Within r2SCAN, CaSc2Zr10C8O8 (space group R-3m, rhombohedral) is found to have a net magnetic moment μ of 0.00 Bohr magnetons per atom.

Within r2SCAN, the (109) surface of Lu5Pd2Cu2 (space group I4/mmm) is found to have a vacuum work function of 3.39 eV.

the (001) HfTiSb surface (space group I4/mmm, tetragonal) was studied in r2SCAN, where its vacuum work function equals 3.24 eV.

Within r2SCAN+U, Ca14Ti13H2O39 (space group Pm, monoclinic) is found to have a theoretical energy band gap of 2.67 eV.

Within HSE06, B4C (space group Cm, monoclinic) is found to have a theoretical energy band gap of 3.80 eV. When B4C (rhombohedral, R-3m) is measured, the band gap is 2.1 eV (298 K, listed as direct).

Within the study of a defect (r2SCAN+rVV10, against HSE06's band edges), interstitial H (H_i) in GeBr2 (space group Pnma, orthorhombic) is found to have a defect formation energy for a midgap Fermi level, minimized over the allowed atomic chemical potentials of 1.86 eV and a defect formation energy of interstitial hydrogen in the +1 charge state for EF at the top of the valence band of 1.08 eV.

the (001) Hf3Os2AgBi surface (space group I4/mmm, tetragonal) (slab: large) was studied in r2SCAN, where its adsorption energy E_ads of H at the r2SCAN level equals 0.10 eV.

Cs4CuCl5 (space group Pm, monoclinic) was studied in r2SCAN, where its net magnetic moment μ equals 0.00 Bohr magnetons per atom.

MgGaOSCl (space group P-3m1, trigonal) was studied in r2SCAN+rVV10, where its volume per atom equals 17.7 A^3/atom.

CsLiAl4Sb2Te4 (space group I-4m2) was studied in optB86b-vdW, where its E_form equals -0.55 eV per atom.

Within r2SCAN, BaY2O4 (space group Pnma, orthorhombic) is found to have a shear modulus of elasticity of 64 GPa and a Young's modulus of 163 GPa. As measured, BaY2O4 (Pnma) has a Young's modulus of 108 GPa (orthorhombic).

Within r2SCAN, the (10-10) surface of Co2OsAl3 (space group P-3m1) is found to have a surface energy σ of 2.45 J m-2.

Within an estimate of Ce³⁺'s light (PBEsol ΔSCF and a learned potential's force constants, scaled to measurement), Na3LaH2O2 (space group I4/mmm, tetragonal) is found to have an est. Ce(III) 5d-to-4f transition energy in emission of 2.07 eV.

AgCd2AlTe4 (space group I-42m, tetragonal) was studied in r2SCAN+rVV10, where its incompressibility equals 46 GPa.

Mg3WN4 (space group Pm) was studied in r2SCAN, where its shear modulus of elasticity equals 66 GPa and its Young's modulus equals 169 GPa.

Within r2SCAN, Th2Co2In (space group P4/mbm, tetragonal) is found to have a shear modulus of elasticity of 32 GPa and a Young's modulus of 83 GPa.

Within r2SCAN+rVV10, CsGa2RuO6 (space group Cmcm, orthorhombic) is found to have a calculated density of 4.83 g/cm^3, an energy above the lowest-energy combination of other phases of 64 meV/atom and a cohesive energy of 4.79 eV per atom.

Zr6Pt7Ga16 (space group Fm-3m) was studied in r2SCAN, where its volume per atom equals 16.9 A^3/atom.

Within r2SCAN, the (021) MoGaAl surface (space group Cmcm, orthorhombic) is found to have a surface energy σ of 2.19 J m-2.

LiSr3VO6 (space group R-3c, rhombohedral) was studied in PBEsol, where its E_form equals -2.72 eV per atom.

Within r2SCAN, K2SnCl4 (space group Cc, monoclinic) is found to have an incompressibility of 14 GPa.

1T'-WTe2 (space group P2_1/m, monoclinic) was studied in r2SCAN+rVV10, where its E_form equals -0.11 eV per atom. When WTe2 (Pmn21) is measured, the formation enthalpy is -38 kJ/mol (single crystal, 298.15 K, fluorine combustion calorimetry).

the (01-13) La4Ir9Si2 surface (space group P-3m1, trigonal) was studied in r2SCAN+rVV10, where its surface energy σ equals 2.09 J m-2.

Within r2SCAN+rVV10, RbTaMoSe4 (space group Pmm2) is found to have a shear modulus of elasticity of 26 GPa and a Young's modulus of 66 GPa.

Zn2(C2H8N2)(HPO3)2 (space group P21/c) was studied in r2SCAN, where its volume per atom equals 10.2 A^3/atom. As measured, it has a volume of 10.21 Å³/atom (298 K, diffraction).

Within r2SCAN, a neutral Ir vacancy (VIr) in Ir4Si5 (space group P2_1/m, monoclinic) (Ir-rich chemical potentials) is found to have a defect formation enthalpy ΔHf of 2.35 eV.

Within HSE06, InTaN2 (space group Pbca, orthorhombic) is found to have a theoretical smallest valence-to-conduction band separation at the same k-point of 1.33 eV and a theoretical SOC-corrected band gap of 1.26 eV.

Ga2ZrSe2S2 (space group R3m, rhombohedral) was studied in r2SCAN, where its E_form equals -1.16 eV per atom.

Within r2SCAN+rVV10, NiTiF8 (space group C2/m) is found to have a calculated density of 3.79 g/cm^3, an energy above the lowest-energy combination of other phases of 71 meV/atom and a cohesive energy of 4.25 eV per atom.

Within r2SCAN+rVV10, PdS2 (space group Fd-3m, cubic) is found to have an incompressibility of 52 GPa.

Within r2SCAN+rVV10, CsAlTe2 (space group C2/c, monoclinic) is found to have a calculated density of 4.41 g/cm^3, an energy above the lowest-energy combination of other phases of -106 meV/atom and a cohesive energy of 3.39 eV per atom.

Within PBEsol, TiTaB3 (space group Cmcm) is found to have a volume per atom of 9.5 A^3/atom.